compound, symmetry, case, expt., method, remark, result
AlHgSCl(11-20) surface, No. 156, 5.4 Å thick film, -, HSE06, -, calculated minimum vertical band gap 3.632 eV
Ga2Au5Ca, No. 71, -, -, r2SCAN+SOC, -, density of electronic states g(E) within roughly 0.4 eV on either side of the Fermi level 0.367 states/eV per atom
Bi2GaIn, -, "(110) slab, thickness ≈ 13 Å, indices referred to the ordered cell, Sb substituted for the outermost Bi", -, HSE03, -, calculated Eg 0.0 eV
beta-V2O5, P21/m, "Se substituting for V (4-fold site), 1 in 8", undoped V2O5 (Pmmn): band gap = 2.1 eV, DD-r2SCANH, doubtful, calculated largest spacing between adjacent energy levels near the Fermi level 1.602 eV
L21 AlRu2Nb, -, "substitutional zirconium impurity at the niobium site, 1 in every 8 substituted", -, HSE06, -, substitution energy 0.0 eV
2H-TaS2, No. 194, "substitutional hafnium impurity at the tantalum site, 7.14% Hf doping", -, r2SCAN+D3(BJ), -, cell length a 3.335 angstrom; c-axis length 12.11 angstrom; mean dopant–neighbour distance over the 6 closest atoms 2.524 angstrom; volume change per atom 0.999 %
AlTa2O6, No. 136, -, -, MACE-MPA-0 (machine-learned potential), -, G_VRH 109.9 GPa; Hill Young's modulus EH 285.3 GPa; C11 316.7 GPa; C12 204.4 GPa; C13 168.7 GPa; C33 407.7 GPa
SrO2, Cmcm, -, -, r2SCAN, -, c-axis length 4.893 angstrom
Al7Zn2(10-10) surface, No. 162, 8.5 Å thick film, -, HSE06, doubtful: it includes the strain energy of another functional's geometry, surface energy 0.9 J/m2
CaMg2S3, Immm, "(010) surface, 5.4 Å film", -, HSE06, -, ionization energy 5.9 eV
Pt2CoZr, -, "(100) slab, ~8 Å thick ({110} of the parent tetragonal lattice), outermost Co replaced by Ni", -, PBEsol, -, density of electronic states g(E) within roughly 0.2 eV on either side of the Fermi level 0.964 states/eV per atom; spin polarisation in the vicinity of the Fermi level -31.59 %; maximum spin magnetic moment on a single atom 1.018 Bohr magnetons
Tl2MgSiSe4, No. 121, -, -, HSE06, -, calculated Eg 1.2 eV
AlGa4La, No. 63, -, -, PBEsol, -, density of electronic states g(E) within roughly 0.4 eV on either side of the Fermi level 0.448 states/eV per atom
tetragonal double perovskite WZnSr2O6(100) surface, -, 11.1 Å thick film, -, LDA, -, electron affinity 3.0 eV
Sn4Ag11Ni, No. 25, "substitutional gold impurity at the silver site (site 1 of 7), 1 in every 22 substituted", -, OFR2, doubtful: it includes the strain energy of another functional's geometry, substitution energy -0.2 eV
Sc2GeTe(11-20) surface, No. 194, 4.0 Å thick film, -, r2SCAN, -, mean nearest-neighbour (NN) spacing 2.679 angstrom; geometric slab thickness excluding atomic radii 2.969 angstrom; minimum interatomic distance 2.601 angstrom
FeAsO4, C2, "Mn substituting for Fe, 1 in 4", -, SCAN+rVV10, -, total spin moment ms of the cell 1 Bohr magnetons; maximum spin magnetic moment on a single atom 4.059 Bohr magnetons
Al2Ga4Ca3(010) surface, No. 12, 8.8 Å thick film, -, r2SCAN+SOC, doubtful: it includes the strain energy of another functional's geometry, surface energy 1.1 J/m2
GaIrY(001) surface, No. 62, 15.4 Å thick film, -, HSE06, -, density of electronic states g(E) within roughly 0.2 eV on either side of the Fermi level 0.527 states/eV per atom
L12 Fe3Ge, -, -, "ordered moment = 2.2 μB (for Fe, magnetization and Mossbauer spectroscopy)", LDA, -, density of electronic states g(E) within roughly 0.4 eV on either side of the Fermi level 1.133 states/eV per atom; spin polarisation in the vicinity of the Fermi level -50.04 %; maximum spin magnetic moment on a single atom 1.984 Bohr magnetons
delafossite CuAlO2, R-3m, "Ge substituting for Cu, 1 in 7", -, r2SCAN+D3(BJ)-ATM, -, substitution energy 1.2 eV
Sn3AlLa12, No. 123, -, -, PBEsol, -, density of electronic states g(E) within roughly 0.4 eV on either side of the Fermi level 1.172 states/eV per atom
Ga3As2Sb, P-4m2, "neutral Ga vacancy (site 2 of 3), 24-atom cell, from the pure elements", -, MACE-MPA-0 (machine-learned potential), -, E_f 1.7 eV
GaMgAs(100) surface, No. 5, 14.8 Å thick film, -, HSE12s, -, electron affinity 4.2 eV